DFT results

[r2SCAN] Ba2LaSbO6 [R-3]: ε(0) = 22.4 [experimental value: static permittivity = 15.8 (polycrystal, resonant modes of a filled microwave cavity)]
[r2SCAN+U and HSE06] MgMnO(PO4) [Cc]: ε(0) = 9.3
[r2SCAN] Li5AlS4 [P21/m]: ε(0) = 12.0
[r2SCAN] γ-Zn3(PO4)2 [P21/c]: ε(0) = 10.1
[r2SCAN] Rb2TiF6 [P6_3mc]: ε(0) = 6.6
[r2SCAN+U and HSE06] La3MoO6 [R-3]: ε(0) = 15.0
[r2SCAN+U and HSE06] Fe5Si3O12 [Cc]: ε(0) = 18.2
[r2SCAN and r2SCAN+rVV10] Ba(H2PO2)2 [Ccce]: ε(0) = 5.2